Relaxed structures from a DFT study of Nb on Pb's site in PbS (Fm-3m)

They can include metastable forms and reference structures, such as a clean host or a free molecule. Learned potentials proposed many of the starting structures, and made any amorphous part.

A periodic cell (NbPb26S27, charge +3), relaxed in r2SCAN+rVV10:
54
Lattice="8.9129 0 -8.9129 0 8.9129 -8.9129 8.9129 8.9129 0" pbc="T T T"
S 8.9 8.909 -15.297
Pb 8.914 11.881 -14.854
S 11.887 11.868 -14.863
S 14.886 14.867 -14.895
Pb 8.914 5.945 -14.842
Pb 14.839 11.911 -14.841
Pb 11.91 14.826 -14.834
S 8.892 5.947 -11.881
S 5.944 8.905 -11.894
Pb 8.928 8.918 -11.91
S 11.874 8.913 -11.876
Pb 14.844 8.92 -11.896
S 8.9 11.874 -11.873
Pb 11.901 11.91 -11.904
S 14.858 11.863 -11.889
Pb 14.838 14.823 -11.906
S 11.852 14.868 -11.861
S 8.915 2.487 -8.918
Pb 2.989 5.946 -8.918
S 5.954 5.945 -8.941
S 11.869 5.946 -8.904
Pb 14.851 5.95 -8.907
Pb 8.919 5.966 -8.909
S 2.542 8.908 -8.932
Pb 5.914 8.916 -8.903
S 8.915 8.918 -8.916
Pb 11.914 8.914 -8.929
S 15.289 8.914 -8.902
Pb 2.979 11.88 -8.92
S 5.962 11.876 -8.931
Pb 8.913 11.872 -8.919
S 11.874 11.876 -8.902
Pb 14.847 11.884 -8.92
S 8.915 15.332 -8.921
S 5.982 2.956 -5.98
S 8.931 5.949 -5.966
S 2.969 5.963 -5.954
S 5.958 8.914 -5.963
S 8.933 11.874 -5.963
Pb 2.996 3.001 -5.923
Pb 5.934 5.919 -5.933
Pb 2.987 8.916 -5.933
Pb 8.904 8.913 -5.912
S 11.886 8.914 -5.948
Pb 14.833 8.91 -5.923
Pb 2.996 0 -2.997
Pb 5.924 2.997 -2.995
Pb 2.986 5.919 -2.984
S 5.942 5.956 -2.979
Pb 8.927 5.952 -2.981
Pb 8.916 11.882 -2.983
S 2.943 2.957 -2.942
S 8.929 8.915 -2.552
Nb 8.914 8.91 -0.009

A periodic cell (NbPb63S64, charge +3), relaxed in r2SCAN+rVV10:
128
Lattice="-11.8838 0 11.8838 0 11.8838 11.8838 -11.8838 11.8838 0" pbc="T T T"
Nb 0 0.001 0.002
Pb -2.972 2.974 0.001
Pb -5.94 5.942 0.004
Pb -8.91 8.912 0.006
S -11.88 11.885 2.514
Pb -5.935 2.985 2.989
S -2.962 2.964 2.966
Pb -8.898 5.948 2.988
S -5.94 5.943 2.969
Pb -2.982 5.939 2.987
Pb -11.88 8.912 2.976
S -8.917 8.92 2.968
Pb -5.943 8.901 2.987
Pb -14.852 11.885 2.974
Pb -8.908 11.884 2.978
Pb -11.881 14.857 2.976
S -5.94 2.968 5.946
Pb -2.984 2.985 5.94
Pb -11.882 5.943 5.946
S -8.916 5.943 5.946
Pb -5.941 5.943 5.945
S -2.964 5.943 5.946
S -11.883 8.926 5.912
Pb -8.899 8.902 5.942
S -5.94 8.919 5.946
Pb -2.982 8.902 5.949
Pb -17.824 11.884 5.946
S -14.844 11.885 5.913
S -8.927 11.885 5.911
Pb -5.94 11.885 5.946
S -11.884 14.843 5.912
Pb -11.882 17.826 5.946
Pb -8.898 2.985 5.951
Pb -11.887 11.885 6.026
Pb -11.884 2.974 8.914
S -8.92 2.964 8.924
Pb -5.946 2.985 8.902
S -11.883 5.908 8.93
Pb -8.899 5.939 8.904
S -5.94 5.943 8.921
Pb -2.982 5.948 8.904
S -14.846 8.921 8.924
Pb -11.883 8.879 8.882
S -8.917 8.92 8.923
Pb -5.937 8.902 8.905
S -2.962 8.921 8.924
Pb -20.796 11.885 8.918
S -17.856 11.885 8.926
Pb -14.887 11.885 8.883
S -11.879 11.884 8.88
Pb -8.874 11.886 8.88
S -5.906 11.885 8.931
Pb -2.975 11.885 8.911
S -14.846 14.85 8.923
S -8.918 14.85 8.922
Pb -11.883 14.891 8.881
S -11.883 17.86 8.93
Pb -11.884 20.796 8.916
S -11.884 2.513 11.886
S -14.84 5.908 11.887
S -8.925 5.909 11.888
Pb -11.882 6.023 11.887
S -17.858 8.926 11.887
Pb -14.888 8.879 11.887
S -11.883 8.874 11.887
Pb -8.877 8.879 11.889
S -5.907 8.926 11.889
S -21.254 11.884 11.889
Pb -17.744 11.885 11.883
S -14.89 11.884 11.891
Pb -11.882 11.885 11.889
S -8.874 11.885 11.883
Pb -6.021 11.885 11.891
S -2.511 11.885 11.883
S -17.858 14.843 11.886
S -5.907 14.843 11.888
Pb -20.795 14.856 11.889
Pb -14.888 14.89 11.887
S -11.882 14.894 11.887
Pb -8.877 14.89 11.887
Pb -11.883 17.747 11.886
Pb -17.824 17.826 11.888
S -14.84 17.861 11.887
S -8.925 17.86 11.888
Pb -14.853 20.796 11.886
S -11.882 21.256 11.886
S -11.882 5.909 14.845
S -17.859 11.884 14.843
S -5.909 11.885 14.848
S -11.882 17.861 14.845
S -14.847 8.92 14.853
Pb -11.881 8.879 14.893
S -8.918 8.92 14.851
Pb -14.89 11.886 14.895
S -11.887 11.885 14.895
Pb -8.879 11.884 14.892
S -20.802 14.849 14.852
S -14.847 14.849 14.852
S -8.919 14.849 14.851
Pb -17.826 14.868 14.869
Pb -11.883 14.89 14.893
Pb -20.782 17.822 14.871
S -17.824 17.826 14.854
Pb -14.866 17.828 14.87
Pb -17.82 20.784 14.873
S -14.845 20.805 14.851
Pb -11.878 11.885 17.749
Pb -20.784 14.868 17.827
S -17.824 14.85 17.829
Pb -14.865 14.867 17.831
S -20.8 17.826 17.83
Pb -17.823 17.827 17.83
S -14.848 17.827 17.829
Pb -20.78 20.784 17.833
S -17.824 20.802 17.829
Pb -14.867 20.785 17.826
S -11.881 8.926 17.862
S -14.838 11.885 17.864
S -8.921 11.884 17.861
S -11.881 14.843 17.862
S -14.847 14.85 20.806
Pb -17.823 14.867 20.788
Pb -20.783 17.829 20.787
S -17.824 17.827 20.806
Pb -14.865 17.824 20.788
S -20.803 20.805 20.808
Pb -17.828 20.785 20.786
S -11.886 11.884 21.257

A periodic cell (NbPb26S27, charge +3), relaxed in HSE06:
54
Lattice="8.9129 0 -8.9129 0 8.9129 -8.9129 8.9129 8.9129 0" pbc="T T T"
S 8.896 8.909 -15.324
Pb 8.912 11.874 -14.858
S 11.888 11.869 -14.861
S 14.885 14.867 -14.895
Pb 8.912 5.95 -14.846
Pb 14.836 11.911 -14.839
Pb 11.91 14.825 -14.834
S 8.891 5.946 -11.879
S 5.941 8.906 -11.895
Pb 8.927 8.916 -11.892
S 11.869 8.914 -11.871
Pb 14.852 8.921 -11.892
S 8.899 11.874 -11.871
Pb 11.905 11.91 -11.907
S 14.859 11.862 -11.889
Pb 14.838 14.823 -11.905
S 11.851 14.868 -11.862
S 8.914 2.459 -8.92
S 5.955 5.945 -8.941
S 11.866 5.947 -8.904
Pb 2.986 5.951 -8.921
Pb 8.92 5.986 -8.909
Pb 14.856 5.955 -8.904
S 2.513 8.908 -8.936
Pb 5.935 8.915 -8.904
S 8.915 8.916 -8.916
Pb 11.894 8.915 -8.927
S 15.317 8.916 -8.9
Pb 8.913 11.848 -8.918
Pb 2.975 11.873 -8.921
S 5.963 11.875 -8.932
S 11.874 11.876 -8.9
Pb 14.85 11.88 -8.917
S 8.916 15.363 -8.919
S 5.981 2.957 -5.979
S 8.93 5.95 -5.971
S 2.97 5.964 -5.953
S 5.962 8.914 -5.967
S 8.933 11.874 -5.963
Pb 2.995 3.002 -5.924
Pb 5.932 5.919 -5.93
Pb 2.981 8.916 -5.939
Pb 8.906 8.914 -5.936
S 11.888 8.915 -5.946
Pb 14.834 8.911 -5.924
Pb 5.924 2.999 -2.995
Pb 2.99 5.92 -2.987
S 5.941 5.957 -2.98
Pb 8.93 5.958 -2.976
Pb 11.907 8.912 -2.995
Pb 8.918 11.877 -2.981
S 2.941 2.957 -2.942
S 8.934 8.915 -2.522
Nb 8.913 8.911 -0.008

A periodic cell (NbPb26S27, charge +2, net moment 1 μB), relaxed in HSE06:
54
Lattice="8.9129 0 -8.9129 0 8.9129 -8.9129 8.9129 8.9129 0" pbc="T T T"
S 8.903 8.911 -15.253
S 11.898 11.873 -14.86
S 14.877 14.868 -14.895
Pb 5.947 8.914 -14.832
Pb 11.874 8.915 -14.846
Pb 14.853 11.903 -14.848
Pb 11.892 14.833 -14.847
Pb 8.918 2.967 -11.865
S 8.894 5.97 -11.863
S 5.938 8.907 -11.887
Pb 8.923 8.915 -11.899
S 11.865 8.912 -11.867
S 8.898 11.849 -11.852
Pb 11.887 11.902 -11.901
S 14.848 11.858 -11.888
Pb 14.86 14.835 -11.894
Pb 8.92 14.863 -11.861
S 11.855 14.867 -11.866
S 8.915 2.548 -8.917
Pb 5.971 2.976 -8.91
Pb 11.857 2.973 -8.923
S 5.954 5.951 -8.936
Pb 8.923 5.963 -8.909
S 11.863 5.951 -8.909
S 2.523 8.909 -8.932
Pb 5.955 8.917 -8.905
S 8.916 8.915 -8.918
Pb 11.877 8.915 -8.925
S 15.305 8.914 -8.906
S 5.964 11.87 -8.931
Pb 8.912 11.872 -8.919
S 11.872 11.87 -8.903
Pb 5.977 14.856 -8.907
Pb 11.864 14.854 -8.921
S 8.913 15.273 -8.924
S 5.971 2.957 -5.973
Pb 8.915 2.966 -5.969
S 2.978 5.965 -5.953
S 8.929 5.972 -5.989
S 5.963 8.914 -5.971
S 11.89 8.918 -5.952
S 8.934 11.851 -5.979
Pb 8.917 14.863 -5.963
Pb 2.976 2.994 -5.935
Pb 5.947 5.926 -5.93
Pb 8.91 8.915 -5.932
Pb 5.943 2.996 -2.984
Pb 2.98 5.926 -2.981
S 5.928 5.952 -2.98
Pb 5.958 8.914 -2.987
Pb 11.886 8.914 -3.001
S 2.95 2.956 -2.945
S 8.926 8.911 -2.587
Nb 8.914 8.911 -0.006

A periodic cell (NbPb26S27, charge +2, net moment 1 μB), relaxed in HSE06:
54
Lattice="8.9129 0 -8.9129 0 8.9129 -8.9129 8.9129 8.9129 0" pbc="T T T"
S 8.905 8.911 -15.31
S 11.887 11.869 -14.851
Pb 14.847 11.898 -14.854
Pb 11.896 14.839 -14.852
S 14.875 14.864 -14.892
Pb 8.924 2.974 -11.865
S 8.905 5.951 -11.879
Pb 2.996 8.918 -11.888
S 5.944 8.907 -11.901
Pb 8.925 8.918 -11.86
S 11.868 8.912 -11.866
Pb 14.852 8.913 -11.878
S 8.912 11.865 -11.87
Pb 11.898 11.901 -11.891
S 14.858 11.86 -11.897
Pb 14.854 14.836 -11.886
Pb 8.923 14.859 -11.855
S 11.857 14.867 -11.867
S 8.919 2.556 -8.921
Pb 5.969 2.968 -8.918
Pb 11.859 2.969 -8.92
S 5.963 5.972 -8.936
Pb 8.922 5.982 -8.911
S 11.845 5.971 -8.911
S 2.593 8.909 -8.928
Pb 5.948 8.913 -8.913
S 8.917 8.915 -8.919
Pb 11.885 8.918 -8.919
S 15.235 8.911 -8.914
S 11.862 11.848 -8.905
S 5.984 11.851 -8.932
Pb 8.914 11.857 -8.919
Pb 5.976 14.86 -8.918
Pb 11.867 14.859 -8.91
S 8.91 15.258 -8.922
S 5.971 2.958 -5.974
Pb 8.908 2.971 -5.974
S 8.917 5.955 -5.973
Pb 2.984 8.909 -5.956
S 5.962 8.911 -5.974
Pb 8.908 8.913 -5.973
S 8.925 11.87 -5.968
Pb 8.916 14.853 -5.967
Pb 2.985 2.994 -5.945
Pb 5.936 5.926 -5.939
S 2.969 5.962 -5.945
S 11.886 8.918 -5.942
Pb 14.837 8.914 -5.946
S 2.953 2.959 -2.951
Pb 5.938 2.991 -2.982
Pb 2.99 5.926 -2.981
S 5.941 5.954 -2.991
S 8.928 8.911 -2.535
Nb 8.913 8.909 -0.006

A periodic cell (NbPb26S27, charge +3), relaxed in DD-RSH-CAM:
54
Lattice="8.9129 0 -8.9129 0 8.9129 -8.9129 8.9129 8.9129 0" pbc="T T T"
S 8.894 8.909 -15.324
Pb 8.914 11.874 -14.858
S 11.889 11.869 -14.861
S 14.887 14.869 -14.897
Pb 8.913 5.95 -14.846
Pb 14.839 11.911 -14.841
Pb 11.91 14.827 -14.835
S 8.89 5.947 -11.876
S 5.943 8.905 -11.892
Pb 8.928 8.916 -11.892
S 11.868 8.914 -11.87
Pb 14.852 8.921 -11.892
S 8.898 11.872 -11.869
Pb 11.903 11.91 -11.904
S 14.858 11.862 -11.889
Pb 14.838 14.824 -11.905
S 11.849 14.869 -11.86
S 8.914 2.459 -8.92
S 5.957 5.946 -8.942
S 11.864 5.948 -8.903
Pb 2.985 5.951 -8.92
Pb 8.92 5.986 -8.909
Pb 14.856 5.956 -8.905
S 2.514 8.908 -8.937
Pb 5.935 8.915 -8.904
S 8.915 8.916 -8.916
Pb 11.894 8.915 -8.928
S 15.316 8.916 -8.898
Pb 8.913 11.848 -8.919
Pb 2.974 11.873 -8.919
S 5.965 11.873 -8.933
S 11.871 11.875 -8.899
Pb 14.851 11.879 -8.919
S 8.916 15.363 -8.919
S 5.983 2.955 -5.981
S 2.97 5.964 -5.953
S 8.931 5.951 -5.973
S 5.963 8.915 -5.968
S 8.934 11.873 -5.965
Pb 2.994 3 -5.925
Pb 5.934 5.92 -5.933
Pb 2.981 8.917 -5.939
Pb 8.906 8.913 -5.936
S 11.886 8.915 -5.948
Pb 14.834 8.911 -5.924
Pb 5.924 2.996 -2.994
Pb 2.986 5.92 -2.984
S 5.94 5.957 -2.98
Pb 8.929 5.959 -2.976
Pb 11.907 8.911 -2.995
Pb 8.916 11.876 -2.98
S 2.939 2.956 -2.94
S 8.935 8.915 -2.523
Nb 8.913 8.911 -0.009

A periodic cell (NbPb26S27, charge +2, net moment 1 μB), relaxed in DD-RSH-CAM:
54
Lattice="8.9129 0 -8.9129 0 8.9129 -8.9129 8.9129 8.9129 0" pbc="T T T"
S 8.903 8.911 -15.261
S 11.899 11.872 -14.859
S 14.878 14.869 -14.896
Pb 5.947 8.914 -14.837
Pb 11.878 8.915 -14.847
Pb 14.855 11.903 -14.85
Pb 11.893 14.835 -14.847
Pb 8.917 2.966 -11.865
S 8.893 5.97 -11.863
S 5.938 8.907 -11.887
Pb 8.924 8.915 -11.901
S 11.866 8.912 -11.867
S 8.897 11.85 -11.853
Pb 11.887 11.902 -11.899
S 14.847 11.857 -11.888
Pb 14.859 14.835 -11.895
Pb 8.919 14.863 -11.861
S 11.854 14.869 -11.864
S 8.914 2.543 -8.917
Pb 5.972 2.972 -8.911
Pb 11.857 2.969 -8.922
S 5.955 5.953 -8.937
Pb 8.923 5.96 -8.909
S 11.863 5.954 -8.908
S 2.527 8.909 -8.931
Pb 5.948 8.916 -8.906
S 8.916 8.915 -8.918
Pb 11.885 8.915 -8.925
S 15.302 8.914 -8.907
S 5.964 11.868 -8.931
Pb 8.912 11.875 -8.919
S 11.871 11.869 -8.902
Pb 5.977 14.859 -8.909
Pb 11.863 14.858 -8.919
S 8.914 15.278 -8.923
S 5.972 2.956 -5.975
Pb 8.916 2.966 -5.97
S 2.979 5.966 -5.952
S 8.93 5.972 -5.989
S 5.962 8.914 -5.972
S 11.89 8.918 -5.952
S 8.935 11.851 -5.979
Pb 8.918 14.863 -5.964
Pb 2.977 2.993 -5.935
Pb 5.948 5.927 -5.932
Pb 8.91 8.915 -5.93
Pb 5.942 2.994 -2.984
Pb 2.979 5.926 -2.98
S 5.928 5.953 -2.981
Pb 5.954 8.913 -2.985
Pb 11.886 8.914 -2.996
S 2.949 2.955 -2.944
S 8.926 8.911 -2.58
Nb 8.914 8.911 -0.006

A periodic cell (NbPb26S27, charge +2, net moment 1 μB), relaxed in DD-RSH-CAM:
54
Lattice="8.9129 0 -8.9129 0 8.9129 -8.9129 8.9129 8.9129 0" pbc="T T T"
S 8.905 8.911 -15.313
S 11.887 11.868 -14.851
Pb 14.848 11.898 -14.855
Pb 11.896 14.838 -14.851
S 14.876 14.866 -14.893
Pb 8.923 2.969 -11.863
S 8.905 5.951 -11.878
Pb 2.991 8.918 -11.886
S 5.944 8.907 -11.901
Pb 8.928 8.918 -11.872
S 11.869 8.913 -11.867
Pb 14.856 8.913 -11.879
S 8.911 11.865 -11.869
Pb 11.897 11.901 -11.89
S 14.858 11.859 -11.897
Pb 14.853 14.835 -11.887
Pb 8.921 14.864 -11.854
S 11.856 14.868 -11.865
S 8.919 2.548 -8.921
Pb 5.971 2.966 -8.92
Pb 11.857 2.967 -8.919
S 5.963 5.972 -8.937
Pb 8.922 5.972 -8.911
S 11.845 5.972 -8.91
S 2.585 8.909 -8.927
Pb 5.939 8.913 -8.911
S 8.917 8.915 -8.919
Pb 11.895 8.918 -8.922
S 15.244 8.912 -8.914
S 11.862 11.848 -8.904
S 5.984 11.851 -8.932
Pb 8.914 11.867 -8.919
Pb 5.978 14.862 -8.919
Pb 11.864 14.86 -8.909
S 8.91 15.266 -8.922
S 5.972 2.957 -5.976
Pb 8.909 2.966 -5.976
S 8.918 5.955 -5.973
Pb 2.981 8.909 -5.955
S 5.96 8.911 -5.973
Pb 8.906 8.912 -5.961
S 8.926 11.87 -5.97
Pb 8.918 14.858 -5.969
Pb 2.985 2.995 -5.944
Pb 5.936 5.926 -5.94
S 2.969 5.963 -5.945
S 11.886 8.918 -5.942
Pb 14.842 8.914 -5.949
S 2.952 2.958 -2.95
Pb 5.938 2.992 -2.983
Pb 2.989 5.926 -2.98
S 5.941 5.955 -2.991
S 8.928 8.912 -2.532
Nb 8.913 8.909 -0.006
